* monoclinic MgRuO4 (P2/c), (001) slab, slab thickness = 10.1 Å: BEEF-vdW electron work function 6.06 eV
* orthorhombic CuGe2As3 (Imm2): r²SCAN V/N 22.0 Å^3/atom
* hexagonal MnFeSi (P-62m), (10-10) slab, slab thickness = 16.4 Å: HSE (remark: doubtful) electron work function 4.34 eV
* monoclinic Cu2ZrS3 (P2_1/m): r2SCAN+D3(BJ)-ATM+SOC (remark: doubtful) reciprocal of the direction-averaged inverse hole effective mass 1.108 m₀
* NbWV2S5Te3 (Pm): SCAN+rVV10 V/N 21.5 Å^3/atom
* cubic LaN2 (Fm-3m), (110) slab, slab thickness = 4.1 Å: HSE (remark: doubtful: it includes the strain energy of another functional's geometry) surface formation energy -2.60 J m⁻²
* monoclinic V5As3 (C2/c), substitutional P impurity at the As site (next to 2 As and 8 V), on 1 of 12 sublattice sites: r²SCAN substitution energy E_sub -1.15 eV
* monoclinic Ag2FeSiS4 (Pc), substitutional In impurity at the Si site, on 1 of 4 sublattice sites: GGA-PBEsol density of electronic states g(E) within roughly 0.4 eV on either side of the Fermi level 0.342 states/eV per atom, spin polarisation near the Fermi level -72.73 %, net spin magnetisation per cell 17 μB, largest local spin magnetic moment μ_spin 3.172 μB
* monoclinic MoRuGe4 (P2_1/m): DFT-LDA density of electronic states g(E) within roughly 0.4 eV on either side of the Fermi level 0.432 states/eV per atom
* tetragonal LaPtAlSi2 (I4mm), (100) slab, slab thickness = 6.5 Å: r2SCAN+SOC electron work function 3.94 eV
* orthorhombic Ag2HgSI2 (Cmc2_1), (100) slab, slab thickness = 6.8 Å: DFT-LDA (remark: doubtful: it includes the strain energy of another functional's geometry) surface formation energy 0.19 J m⁻²
* monoclinic CsBeCl3 (C2/m), (110) slab, slab thickness = 14.0 Å: HSE calculated Eg^dir 6.561 eV
* rhombohedral Ba2BiTaO6, substitutional Pd impurity at the Bi site, on 1 of 4 sublattice sites: HSE (remark: doubtful) net spin magnetisation per cell 1.003 μB
* Ni3InBi (P-6m2), (11-20) surface, 8.5 Å film: r²SCAN surface formation energy 0.86 J m⁻²
* BiGaO3 (Pmc21), Ge substituting for Bi, 1 in 6: r²SCAN (remark: doubtful: the result may have an error that comes from the set-up or the analysis) average distance from the dopant site to its 6 nearest neighbors 2.209 Å
* ZrTiO4 (Pmn21): SevenNet-0 (machine-learned potential) enthalpy of formation -3.12 eV atom⁻¹ [experiment: ZrTiO4 (alloy, Pbcn): formation enthalpy -3.497 eV/atom (298 K, oxide-melt solution calorimetry)]